Compound, Symmetry, Case, Functional, Remark, Result, measured
rock-salt SnTe, -, "(110) slab, 11.3 Å film", LDA, doubtful: it includes the strain energy of another functional's geometry, specific surface energy 0.53 J/m², -
ordered Zr0.75Hf0.25O2, Pmm2, "neutral vacancy on the O sublattice (site 3 of 6), 24-atom cell", r²SCAN, -, maximum atomic displacement in the host lattice 0.091 Å, -
ordered Al0.25In0.5Ga0.25Se, I222, -, PET-OMat-S (machine-learned potential), doubtful: the cell and its end members may not have kept one structure, mixing energy relative to In3GaSe4 and Al3GaSe4 in the I-42m structure 88.08 meV per atom, -
Ti2CrN3, P-3m1, "substitutional Mo on the Ti site, 1 in 8", GGA-PBEsol, -, DOS within ~0.4 eV of EF 0.454 states/eV per atom; spin polarization P close to the Fermi level 9.59 %; net spin magnetic moment per cell 9.875 μB; largest local magnetic moment (spin contribution) 2.328 μB, -
orthorhombic NiGe, Pnma, "(001) surface, 11.5 Å film", r2SCAN+rVV10, doubtful: it includes the strain energy of another functional's geometry, specific surface energy 1.79 J/m², -
ZrPtP2F2, Pm, "atomically thin sheet, 1 layer", rev-vdW-DF2, -, cleavage energy Ecl 0.28 J/m², -
ScGaO3, R3c, -, r²SCAN, -, shear modulus (VRH average) 83.60 GPa; isotropic Young's modulus in the Voigt–Reuss–Hill (VRH) scheme 219.3 GPa; elastic modulus C11 346.7 GPa; elastic modulus C12 176.1 GPa; elastic modulus C13 117.0 GPa; elastic modulus C33 266.7 GPa, -
rutile TiO2, -, "(101) slab, 12.5 Å film", r²SCAN, -, IP 6.93 eV, "TiO2 (P42/mnm): ionisation energy 7.36 eV (single crystal, (001) face, photoelectron spectroscopy)"
Cs3BiSbBr9, P3m1, -, GGA-PBEsol, -, crystal density 4.594 g cm⁻³; average nearest-neighbor distance 3.004 Å; cell length a 7.887 Å; unit-cell parameter c 9.721 Å; mean Bi–neighbor distance (6 nearest neighbors) 2.841 Å; mean Sb–neighbor distance (6 nearest neighbors) 2.788 Å, -
diamond-cubic Ge, Fd-3m, "(001) slab, 10.0 Å film, hydrogen-capped", GGA-PBE, -, CBM depth below vacuum 3.58 eV, -
ordered Ga0.25Al0.75Sb0.5As0.5, Pm, -, LDA, -, conduction-band effective mass 0.08 m_e, -
BiSbTe3, -, "Sn substituting for Bi in a sheet, 1 in 4", PBE+D3, doubtful: it includes the strain energy of another functional's geometry, substitutional energy 0.22 eV, -